Formula & Space group & System & Theory & Result & experiment \\
\hline
BaPSe3 & P21/c & +0.8% uniaxial strain along [001] & PET-OMat-S (machine-learned potential) & volume 30.5 Å³/atom & unstrained BaPSe3 (P21/c): volume = 28.68 Å³/atom (diffraction) \\
C3Si & P-4m2 & +2% biaxial strain in the (001) plane & revPBE & theoretical smallest direct gap 1.666 eV & - \\
ZrNb$_2$N$_3$ & P-3m1, no. 164 & - & PBEsol & volume 10.9 Å³/atom & - \\
Sn3Ge5 & Pm & at 1 GPa & r2SCAN & a-axis lattice constant 5.984 Å; unit-cell parameter b 4.231 Å; length of lattice vector c 16.95 Å; mass density 5.566 g cm⁻³; average nearest-neighbor distance 2.534 Å; smallest first-neighbour distance of tin 2.594 Å & - \\